First-principles data

La4NiCo2O10 in I4/mmm, tetragonal | PBE+U | lattice constant a 3.849 Å | lattice constant c 27.91 Å
GeSSe, sheet, +2% biaxial strain in its plane | LAK (remark: doubtful) | electron affinity 5.95 eV
NbTaV2O8 in Pmmm, orthorhombic | GGA-PBEsol | net moment 0.28 μB/atom
KScHf2O6 in Amm2, orthorhombic | HSE | computed smallest direct gap 5.505 eV
LaPt2GePb in Pmm2, orthorhombic | MS2 | density of states within about 0.2 eV of the Fermi level 0.558 states/eV per atom
Ba2LaNbO6 in C2/m, monoclinic | r²SCAN | computed band gap 3.62 eV
In2GaSbAs2 in P3m1, trigonal, +1.6% [0001] uniaxial strain, lateral dimensions fixed | GGA-PBEsol | mean distance to the nearest neighbour 2.632 Å | shortest distance from As to its first shell of neighbours 2.591 Å | longest distance from As to its first shell of neighbours 2.672 Å
Cd4HgSe5 in P6_3mc, hexagonal | MACE-MPA-0+D3(BJ) (machine-learned potential) | shear modulus (Hill average) 11.21 GPa | Young's modulus (Hill average) 31.00 GPa | energy relative to the P3m1 order with 20% unlike pairs 0.075 meV/atom | Poisson's ratio (Hill average) 0.383 | longitudinal speed of sound in a polycrystal 3.145 km/s | transverse speed of sound in a polycrystal 1.371 km/s
WSiC2 in P3m1, trigonal, [11-20]–[1-100] shear strain: +3% | GGA-PBEsol | computed band gap 0.00 eV
SrMnO3 in Pm-3m, cubic, at p = 4.5 GPa | r²SCAN | lattice constant a 3.773 Å | density 5.893 g/cm³ | mean distance to the nearest neighbour 2.043 Å | mean distance from the Mn site to its 6 nearest neighbours 1.886 Å; vs experiment: SrMnO3 (Pm-3m) at ambient pressure: a = 3.806 Å (room-temperature powder XRD)
NaCuO in Cmme, on the lattice of AgCuO | GGA-PBE | mean distance to the nearest neighbour 1.928 Å | mean distance from the Na site to its 2 nearest neighbours 2.174 Å
cubic PbTiO3, initialized in Pm-3m symmetry | GGA-PBE | energy of formation -2.25 eV/atom; vs experiment: PbTiO3 (distorted CaTiO3 type, P4mm): formation enthalpy = -286.5 kcal/mol, or -2.485 eV/atom (298 K)
GaAl4P5 in Imm2 | GFN1-xTB (tight binding) | volume 21.6 Å³/atom
NbTaSi2 in Pmmm, orthorhombic | LDA | energy of formation -0.33 eV/atom
Ag3CoF6 in R-3 | r²SCAN | net moment 0.40 μB/atom
Mg4ZnSe5 in C2/m, monoclinic | GGA-PBE | lowest optical phonon at the zone centre (negative if imaginary) 66.68 cm⁻¹